Simulation summary

Al3PSb2 [P3m1], +0.8% uniaxial strain along [0001] / r²SCAN / energy relative to the unstrained cell 0.624 meV/atom / uniaxial stress, positive in tension 0.940 GPa
Al4GaP2N3 [C2] / GGA-PBEsol / electron effective mass 0.32 electron masses
Zn2SrO3 [Immm] / r²SCAN / lattice constant a 3.322 Å / lattice constant b 4.261 Å / lattice constant c 10.43 Å / density 5.991 g/cm³ / mean distance to the nearest neighbour 2.103 Å / mean distance from Sr to its 8 nearest neighbours 2.679 Å
BNbO4 [F-43m], -1% biaxial strain in the (001) plane / r²SCAN / volume 18.2 Å³ per atom; vs lab value: unstrained BNbO4 (I41/amd): volume = 8.81 Å³/atom (diffraction)
SnV [P2_13] / WC / computed band gap 0.00 eV
BiBa2SbO2Te3 [Cm] / r²SCAN / mean distance from Bi to its nearest neighbour 2.114 Å / mean distance from Sb to its nearest neighbour 1.965 Å
AgNb2C [P6_3/mmc] / HSE / elastic constant C33 241.8 GPa / elastic constant C44 29.50 GPa / Poisson's ratio (Hill average) 0.333 / longitudinal speed of sound in a polycrystal 5.319 km/s / transverse speed of sound in a polycrystal 2.660 km/s / elastic Debye temperature 359.3 K
rock-salt TaO, on the lattice of TaC / r²SCAN / density of states within about 0.2 eV of the Fermi level 0.606 states/eV per atom / mean Fermi velocity 8.325 10⁵ m/s
Ir7Cu [Fm-3m], on the lattice of Pt7Cu / HSE / computed band gap 0.00 eV
CdHgZn6Te8 [P3m1] / PET-MAD-S 1.6 (machine-learned potential) / lowest optical phonon at the zone centre (negative if imaginary) 16.90 cm⁻¹ / mean lattice thermal conductivity at 300 K 3.745 W/(m K) / lattice thermal conductivity across the c axis at 300 K 4.660 W/(m K) / lattice thermal conductivity along the c axis at 300 K 1.916 W/(m K) / mean lattice thermal conductivity at 300 K with a single isotope of each element 3.870 W/(m K)
CdMg2 [C2/c] / r²SCAN / formation energy -0.07 eV per atom
Ge2ZnS2Te [P3m1], on the lattice of Ge2SnS2Te / r²SCAN / computed smallest direct gap 0.661 eV
C54 Al2Ru, +1% biaxial strain in the (100) plane, other dimensions held / HSEsol / computed band gap 0.53 eV; vs lab value: unstrained Al2Ru (Fddd): band gap = 0.3 eV (polycrystal, 95% dense, Arrhenius fit of resistivity above 500 K)
Al3Pt [R-3m] / DFT-LDA / density of states within about 0.2 eV of the Fermi level 0.299 states/eV per atom / mean Fermi velocity 7.025 10⁵ m/s
MoBaS4 [I4_1/a] / GGA-PBEsol (remark: without LO-TO splitting) / highest zone-center phonon 492 cm⁻¹
MnGa4 [Im-3m] / PBEsol+DMFT / largest lasting moment of a d shell in the paramagnet 0.678 μB / largest instantaneous moment of a d shell 2.011 μB / mass enhancement of the quasiparticles 1.715
Ni3Mo [Pmmm], on the lattice of MoPt3 / HSE / computed band gap 0.00 eV
LiNaTe [F-43m] / r²SCAN / lattice constant a 6.937 Å / density 3.135 g/cm³ / mean distance to the nearest neighbour 3.004 Å
AgLaBaS2Se [Cmcm] / HSE / formation energy -1.84 eV per atom
LuAgSSe [R-3m] / r²SCAN / volume 22.5 Å³ per atom
BaSrAsI [R3m], +0.8% biaxial strain in the (11-20) plane / HSE (remark: without LO-TO splitting) / highest zone-center phonon 146 cm⁻¹
InAlPAs [Pmm2], -0.75% uniaxial strain along [001] / PET-MAD-S 1.6 (machine-learned potential) / volume 24.2 Å³ per atom
LuGeNO2 [Imma] / r²SCAN / lowest optical phonon at the zone centre (negative if imaginary) -111.8 cm⁻¹
Cu2TlAlS4 [I-42m] / GGA-PBEsol / elastic constant C44 38.22 GPa / Poisson's ratio (Hill average) 0.338 / longitudinal speed of sound in a polycrystal 4.733 km/s / transverse speed of sound in a polycrystal 2.340 km/s / elastic Debye temperature 289.2 K
Mo4Pt3Ir [Cmm2] / r²SCAN / formation energy -0.36 eV per atom
GaBrCl2 [P1], on the lattice of InBrCl2 / PET-OMAD-S+D3(BJ) (machine-learned potential) / lowest optical phonon at the zone centre (negative if imaginary) 61.03 cm⁻¹
PdP2 [C2/c] / HSE / computed smallest direct gap 1.421 eV
In2RaBr6 [R3] / PET-MAD-S 1.6+D3(BJ) (machine-learned potential) / lowest optical phonon at the zone centre (negative if imaginary) 15.90 cm⁻¹
Pd2VTa [P4mm] / HSE / volume 15.2 Å³ per atom
2H-TaSe2, +1.6% uniaxial strain along [1-100] / SCAN / density of states within about 0.2 eV of the Fermi level 0.789 states/eV per atom
Rb4SeS5 [Cm] / r²SCAN / hole mass (harmonic mean over directions) 2.854 m_e
PdSrSi3 [I4mm] / HSE / volume 18.5 Å³ per atom